Calculated properties

Compound, Symmetry, Case, Theory, Volume [Å³ per atom], measured
tetragonal Ga4NP3, P-4m2, -, PET-OMAD-S (machine-learned potential), 17.6, -
trigonal selenium, P3_221, +0.8% uniaxial strain along [11-20], PBE+D3(BJ), 24.3, unstrained Se (P3221): volume 27.10 Å³/atom (diffraction)
rhombohedral CdZnTe2, R3m, -, PBEsol+D3, 30.6, -
cubic perovskite PbMoO3, Pm-3m, -, DFT (PBEsol), 12.6, -
CoTe, P63/mmc, -, r2SCAN meta-GGA, 17.2, -
theta-Al2O3, C2/m, -2.4% uniaxial strain along [001], MACE-MPA-0 (machine-learned potential), 9.6, unstrained Al2O3 (C2/m): volume 9.37 Å³/atom (diffraction)
hexagonal IrRhCu6, P-6m2, +2.4% biaxial strain in the (0001) plane, DFT (PBEsol), 12.4, -
tetragonal LiCrPO4, I-4, -, PET-OMat-S (machine-learned potential), 12.6, -
trigonal zinc sulfide, P3m1, -3.6% uniaxial strain along [0001], DFT (PBEsol), 18.9, "unstrained ZnS (10-layer polytype, P63mc): volume 19.76 Å³/atom (diffraction)"
monoclinic RbTlBi2O4, C2, -1% uniaxial strain along [100], DFT (PBE), 23.6, -
KInSn, F-43m, -, DFT (PBE), 35.4, -
rhombohedral GeSiC2, R3m, at 4 GPa, PET-MAD-S 1.6+D3(BJ) (machine-learned potential), 11.6, -
orthorhombic KScZr2O6, Amm2, -, SevenNet-0 (machine-learned potential), 14.6, -
monoclinic Rb6V2O7, P2_1/c, -, PBE+U, 21.8, -
trigonal Si3C2Ge, P3m1, at 6 GPa, GFN1-xTB (tight binding), 14.3, -
hexagonal yttrium orthoaluminate, -, -, PET-OMAD-S (machine-learned potential), 11.7, volume 12.34 Å³/atom (diffraction)
Pd3Ag3Sn2, Pmm2, -2.4% biaxial strain in the (100) plane, r2SCAN meta-GGA, 16.9, -
fcc molybdenum, -, -, DFT-LDA, 15.2, Mo (Im-3m): volume 15.57 Å³/atom (diffraction)
wurtzite aluminum antimonide, -, -, DFT (PBEsol), 29.2, AlSb (F-43m): volume 28.86 Å³/atom (diffraction)
cubic LiAgTe, F-43m, -, PBE+D3(BJ), 23.0, -
orthorhombic LiInSeTe, I2_12_12_1, -0.75% biaxial strain in the (001) plane, MACE-MPA-0 (machine-learned potential), 29.9, -
zincblende scandium nitride, -, -, SevenNet-l3i5 (machine-learned potential), 14.7, ScN (Fm-3m): volume 11.46 Å³/atom (diffraction)
Li2NbBiO6, R3, -, SevenNet-l3i5 (machine-learned potential), 12.4, -
rhombohedral RbBiF4, R-3m, -, DFT (PBEsol), 18.1, -